According to r2SCAN, tetragonal MnOSbSm (space group P4/nmm, no. 129) has a volumetric mass density of 7.01 g/cm3 and an energy relative to competing phases of -62 meV/atom.
According to r2SCAN, tetragonal Cu4Sc5Zr (space group P4/mmm, no. 123) has an E_f of -0.20 eV atom⁻¹.
According to r2SCAN+rVV10, In3Se4 (space group R-3m) has a Wulff shape elongation of 1, a flatness of the equilibrium crystal shape of 3.03, an area fraction of the dominant facet family in the Wulff shape of 61 %, a weighted surface energy γ̄ (Wulff shape) of 0.28 J/m^2, a ΔE_f (5 nm particle) of -0.586 eV atom⁻¹ and a Wadell sphericity of the Wulff polyhedron of 0.73.
According to HSE06, as a correction to r2SCAN, a chalcopyrite copper indium diselenide(110) slab (space group I-42d, no. 122) has a HSE06-calculated ionization energy (IE) of 5.57 eV and an EA (HSE06) of 4.67 eV. In experiments on CuInSe2 (chalcopyrite, I-42d), the electron affinity is 4.6 eV (300 K). In experiments on CuInSe2 (I-42d), the ionisation energy is 5.65 eV (single crystal, (011) face, photoelectron spectroscopy).
At the r2SCAN level, orthorhombic Cu11Y3 (space group Immm, no. 71) shows a G of 36 GPa and an elastic modulus (E) of 97 GPa.
At the r2SCAN level, the (211) surface of LiRh2Si2 (space group P4/mbm) shows an E_vac − E_F of 4.37 eV.
At the RPBE level, rhombohedral Pd8Sb2Zn (space group R-3c, no. 167) (slab: large) shows a ΔE_H (RPBE) of -0.41 eV and a difference in energy of adsorption (H minus S) at the GGA-RPBE level of 0.93 eV.
According to r2SCAN, NaCl (space group F-43m) has a compression modulus of 19 GPa. In the lab, NaCl (NaCl structure, Fm-3m) shows a bulk modulus of 24 GPa (298 K, adiabatic).
At the DD-r2SCANH with spin-orbit coupling level, tetragonal As4Be2GeSn (space group I-4, no. 82) shows a DD-r2SCANH minimum direct gap minus fundamental gap of 0.30 eV.
At the r2SCAN level, double perovskite MnO6Sr2Te (space group P2_1/c, no. 14) shows an E_f of -2.33 eV atom⁻¹.
At the HSE06 level, monoclinic BK2NaP2 (space group C2/m, no. 12) shows a calculated smallest direct gap of 2.60 eV.
According to HSE06, orthorhombic Ga2O5Sr2 (space group Pbca, no. 61) has an E_f of -2.44 eV atom⁻¹.
According to HSE06, cubic barium titanium oxide (space group Pm-3m, no. 221) has a calculated smallest direct gap of 3.30 eV. Experiment gives it a band gap of 3.41 eV (thermal gap from high-temperature equilibrium conductivity (above 600 C), conductivity minimum vs PO2).
At the r2SCAN, quasi-harmonic to first order level, orthorhombic Ge5Ti6 (space group Ibam, no. 72) shows a r²SCAN orientation-averaged coefficient of linear thermal expansion at 300 K of 10.3 ×10⁻⁶ K⁻¹, a mean linear CTE (300–1000 K, r2SCAN) of 11.0 ×10⁻⁶ K⁻¹, a thermodynamic Gruneisen parameter γ_th at T = 300 K from the r2SCAN meta-GGA of 1.71, a thermal pressure coefficient αK_T at 300 K calculated with r²SCAN of 4.16 MPa/K, a linear thermal expansion coefficient along the a axis at 300 K (r2SCAN) of 5.8 ×10⁻⁶ K⁻¹ and a linear thermal expansion coefficient along the b axis at 300 K (r2SCAN) of 9.3 ×10⁻⁶ K⁻¹.
At the r2SCAN level, a cubic Al12Si(321) slab (space group Im-3, no. 204) shows a surface energy per unit area of 0.92 J/m^2.
According to r2SCAN+rVV10, TlIn2I3 (space group P21/m) has a volumetric mass density of 6.11 g/cm3, an energy relative to competing phases of 3 meV/atom and a cohesive energy E_c of 2.59 eV atom⁻¹.
According to r2SCANh, Zn16Hf7MoO32 (space group C2/m) (remark: the magnetic order is undecided) has a maximum atomic magnetic moment μ_max of 1.13 μ_B and a saturation magnetisation μ_0M_s of 0.03 T.
At the r2SCAN level, rhombohedral GaLi3Mg4 (space group R-3m, no. 166) shows an atomic volume of 19.0 Å3/atom.
At the r2SCAN level, an orthorhombic silver metagermanate(001) slab (space group P2_12_12_1, no. 19) shows a surface energy per unit area of 0.84 J/m^2.
According to r2SCAN, an orthorhombic FeGe2Mn3(100) slab (space group Amm2, no. 38) has a surface energy per unit area of 1.15 J/m^2.
At the r2SCAN+rVV10 level, a neutral vacant oxygen site (Va_O) in cubic K2O3Pb2 (space group I2_13, no. 199) (O-rich) shows a ΔE_f of 3.79 eV.
According to r2SCAN, triclinic calcium carbonate (space group P-1, no. 2) has an ε_elec from r2SCAN of 2.68. Experiment gives CaCO3 (calcite, R-3c) an electronic permittivity of 2.683 (in the basal plane, extrapolated from visible refractive index, refractive index dispersion).
At the band alignment (HSE06, as a correction to r2SCAN) level, a tetragonal GeHf3O8(001) slab (space group I-42m, no. 121) shows a HSE06 conduction band offset relative to GaAs of 1.48 eV, an E_v(GaAs) − E_v at the HSE06 level of 3.53 eV and a HSE06 limiting barrier height from GaAs at the most stable surface of 1.48 eV.
According to r2SCAN, the (001) surface of ZrNbB2 (space group Amm2) has a r2SCAN molecular adsorption energy of NH3 of -1.12 eV.
According to HSE06, hexagonal Ba4O9Ta2 (space group P6_3/m, no. 176) has a smallest HSE06 direct gap between the first and second conduction bands near the band edge (up to 5 eV) of 0.12 eV.
At the r2SCAN level, Ni7Si16As (space group Fm-3m) shows a net spin moment of 0.00 Bohr magnetons per atom.
According to HSE06, trigonal F9FeGa2 (space group P-3c1, no. 165) has a calculated band gap E_g of 5.43 eV.
At the r2SCAN level, Ti3Pt4Sb4 (space group I-42m) shows a calculated band gap E_g of 0.90 eV.
According to RPBE, a tetragonal Au3Pd2Y3(110) slab (space group P4/mmm, no. 123) has a CO adsorption energy (RPBE) of -1.01 eV.
At the HSE06 level, rhombohedral O6Rb2TeTi (space group R3, no. 146) shows a calculated smallest direct gap of 3.91 eV.
According to r2SCANh, monoclinic Ca7CdGe16O40 (space group Cm, no. 8) has an atomic volume of 10.7 Å3/atom.
According to the study of doping limits (r2SCAN, against HSE06's band edges), monoclinic CdGa4SSb4 (space group Cm, no. 8) has a Fermi-level limit for hole doping, measured upward from the top of the valence band of -0.42 eV, an E_CBM − E_pin for n-type doping of 0.04 eV and a max(n-type doping limit below CBM, p-type doping limit above VBM) of 0.04 eV.